Simulation summary

Ba4SbTe2I (No. 67) by PET-OMat-S (machine-learned potential) -> V/N 45.2 Å³/atom
HfTi2SSe5 (No. 156) by LDA (remark: doubtful: it includes the strain energy of another functional's geometry) -> E_form -1.23 eV/atom
Y2TaP3O (Immm) by LAK -> D(E) averaged from about 0.2 eV below to about 0.2 eV above EF 0.052 states/eV per atom
AlN (No. 225), uniaxial [001] strain of +1.5%, laterally clamped by PBEsol -> directionally averaged hole effective mass (harmonic mean) 0.624 m_e, E_strained − E_unstrained 2.533 meV/atom, uniaxial stress (tension positive) 6.353 GPa
Cd3Zn3SeTe5 (P2/m) by PBEsol -> V/N 24.3 Å³/atom
Mg2CoZn3 (R-3m) by PBEsol -> V/N 14.7 Å³/atom
UAsSe (No. 129) by PBEsol+SOC -> net magnetic moment μ 0.57 μB per atom [experimental value: saturation moment per atom 0.43 μB (4.2 K, spontaneous moment from easy-axis magnetisation)]
Sn2Ta2SSe7 (P3m1), +1.6% biaxial strain in the (0001) plane, other dimensions held by HSE06+D3(BJ) -> D(E) averaged from about 0.4 eV below to about 0.4 eV above EF 0.279 states/eV per atom
Sc4AsS4 (No. 12), uniaxial strain ε = +4.5% along [100] by MACE-MPA-0 (machine-learned potential) -> V/N 21.1 Å³/atom
Hg2GaBi5 (No. 8) by PET-OMat-S (machine-learned potential) -> E_form 0.11 eV/atom
C7H3F2As (No. 11) by r2SCAN+D3(BJ) (remark: doubtful) -> directionally averaged hole effective mass (harmonic mean) 2.816 m_e
ordered Hf0.5Zr0.5V3Ge2 (No. 38), biaxial ε∥ = +2.4%, (001) plane by r2SCAN -> unit cell dimension a 5.246 Å, unit-cell edge length b 5.242 Å, unit cell dimension c 13.85 Å, D_calc 7.551 g/cc, average nearest-neighbor distance ⟨dNN⟩ 2.617 Å, minimum first-shell distance around V 2.585 Å